How well do first-principles methods describe Ga4SnSe7 (Pc)?

Density. Calculations give 4.97 g/cm³ with r2SCAN+rVV10 and 4.852 g/cm³ with DFT-r2SCAN. Measurements give 5.009 g/cm³ (monoclinic, single crystal, X-ray density).

Band gap. Calculations give 3.02 eV with an optimally tuned hybrid with spin-orbit coupling, on the r2SCAN+rVV10 structure, 2.76 eV with GLLB-SC, 2.07 eV with DFT-r2SCAN, 2.69 eV with r2SCANh, on the r2SCAN+rVV10 structure, 3.15 eV with evGW0, on the r2SCAN+rVV10 structure, 2.05 eV with r2SCAN, corrected for spin-orbit coupling, 2.14 eV with r2SCAN+D4, 2.94 eV with HISS, on the r2SCAN+rVV10 structure, 2.14 eV with r2SCAN with spin-orbit coupling, on the r2SCAN+rVV10 structure, 7.12 eV with LC-ωPBE, on the r2SCAN+rVV10 structure, 1.65 eV with DFT-PBEsol, 3.17 eV with PBE0, 2.60 eV with DFT-HSE06 and 1.55 eV with DFT-PBE. In the lab it is 2.55 eV.

Volume. Calculations give 27.38 Å³/atom with PBE0, 29.41 Å³/atom with B3LYP, 27.09 Å³/atom with DFT-r2SCAN, 27.08 Å³/atom with DFT-HSE06, 30.19 Å³/atom with RPBE, 27.76 Å³/atom with rVV10, 26.17 Å³/atom with OFR2, 26.15 Å³/atom with HSEsol, 26.18 Å³/atom with DFT-PBEsol, 26.74 Å³/atom with optB86b-vdW, 28.21 Å³/atom with DFT-PBE, 25.11 Å³/atom with DFT (LDA), 28.71 Å³/atom with BEEF-vdW and 26.26 Å³/atom with vdW-DF-cx. Measurements give 26.25 Å³/atom (293 K, diffraction).